Computed values

| compound | symmetry | case | theory | remark | result | experiment |
|---|---|---|---|---|---|---|
| α-quartz silicon dioxide | - | Li–Al complex (Liᵢ–Al_Si) | hybrid DFT (HSE06) | some electrons of Al_Si–Li_i(-2) may be the host's own | metastable charge-state transition level (-1/-2) referenced to the VBM 7.07 eV; metastable charge-state transition level (-1/-2) under the CBM 0.71 eV | - |
| MoS0.5Te1.5 | P63/mmc | random alloy | r²SCAN+rVV10 | - | ΔEf -0.46 eV per atom | - |
| PdTiGe(101̄0) slab | No. 189 | terminated by half a plane of Pd over Ge and, on the other side, terminated by half a plane of Pd over PdTiGe | DFT (r2SCAN) | - | mean surface energy γ 1.87 J m⁻²; tensile surface stress averaged over both faces and all in-plane directions 2.4 N/m | - |
| molybdenum ditelluride (MoTe₂) | No. 186 | (0001) surface, terminated by Te over Mo, Te and Te, from the bulk band edges | r²SCAN+rVV10 | - | electron affinity (EA) 4.13 eV | MoTe2 (P63/mmc): electron affinity = 4.14 eV (film, 5.6 nm, UPS valence edge combined with the Tauc gap) |
| 3R-RhCuO₂ | - | substitutional Mg on the Cu site | r²SCAN with HSE06 band edges | further charges may be stable | charge-state transition level (+1/0) referenced to the VBM 2.19 eV; charge-state transition level (+1/0) under the CBM 0.06 eV | - |
| Ta₃LiO₈ | No. 15 | substitutional Cl on the O site, site (0.15, 0.05, 0.06), multiplicity 8, Wyckoff letter f | r²SCAN with HSE06 band edges | - | charge-state transition level (+1/0) referenced to the VBM 4.53 eV; charge-state transition level (+1/0) under the CBM 0.41 eV | - |
| PtTe₂F | No. 12 | - | r²SCAN+rVV10 | - | energy of exfoliation 30.4 meV/Å²; per-atom exfoliation energy 108 meV per atom; monolayer ionization potential 5.88 eV | - |
| pentabismuth heptaoxide nitrate (Bi₅O₇(NO₃)) | No. 14 | O self-interstitial | hybrid DFT (HSE06) | further charges may be stable | charge-state transition level (0/-2) referenced to the VBM 1.62 eV; charge-state transition level (0/-2) under the CBM 2.29 eV | - |
| double perovskite OsFeCa₂O₆(101̄) slab | No. 14 | terminated by half a plane of O over half a plane of O, O, Ca₂FeOs, O, 2 O, 2 O and O | r²SCAN+U | - | theoretical surface band gap 0.60 eV | - |
| Fe7Co | P4/mmm | (100) surface, ending in 4 Fe over Fe3Co and, on the other side, ending in Fe3Co over 4 Fe | DFT (r2SCAN) | - | mean surface energy γ 2.57 J m⁻²; tensile surface stress averaged over both faces and all in-plane directions 1.8 N/m | - |
| Bi₁₀O₂₄Se₃ | No. 5 | interstitial H, host decomposition products as atomic reservoirs | r²SCAN with HSE06 band edges | - | formation energy (charge +1, Fermi level at VBM) -1.27 eV; formation energy (charge -1, Fermi level at VBM) 2.40 eV | - |
| barium peroxide (BaO₂) | No. 15 | vacancy on the Ba sublattice, host decomposition products as atomic reservoirs | r²SCAN with HSE06 band edges | further charges may be stable | formation energy (charge -1, Fermi level at VBM) 3.21 eV; formation energy (charge -2, Fermi level at VBM) 4.40 eV | - |